DFT results

InGa₃Al₂N₆ (P3m1, no. 156), under biaxial strain of -1% in the (112̄0) plane by DFT-PBEsol => a-axis lattice constant 3.192 Å, lattice parameter c 15.58 Å, ρ_calc 5.532 g/cm³, mean NN distance 1.926 Å, minimum first-shell distance around In 2.058 Å, maximum first-shell In–neighbour separation r_max 2.159 Å
alpha′-NaV₂O₅ by DFT-r2SCAN => a-axis lattice constant 3.593 Å, length of lattice vector b 11.28 Å, lattice parameter c 4.783 Å, ρ_calc 3.509 g/cm³, mean NN distance 1.820 Å; vs observed: a = 3.611, b = 11.303, c = 4.753 Å (diffraction, on the paper's own axes); NaV2O5 (α', Pmn21): density = 3.47 g/cm³ (X-ray density from lattice constants)